DFT results

| Crystal | Space group | System | Theory | Remark | Result | measured |
|---|---|---|---|---|---|---|
| orthorhombic ordered W₀.₂₅Mo₀.₇₅S₂ | Pmm2, no. 25 | +1.2% biaxial strain in the (010) plane | PBE+D3(BJ) | - | longest center-to-vertex distance in the W coordination polyhedron 2.412 Å; strain perpendicular to the (010) plane -0.386 % | - |
| cubic WO₃ | - | - | PBE | - | volume per atom 14 Å3/atom | WO3 (P21/c): volume 13.22 Å³/atom (diffraction) |
| KLaTi2O6 | Fm-3m | - | PET-OMAD-S (machine-learned potential) | - | relative energy vs. the P4/mmm ordering with 33% heteroatomic pairs 10.56 meV atom⁻¹ | - |
| orthorhombic RbPbI₂Br | Pmmm, no. 47 | started as Pmmm | r²SCAN | doubtful: it includes the strain energy of another functional's geometry | E_f -1.3 eV atom⁻¹ | - |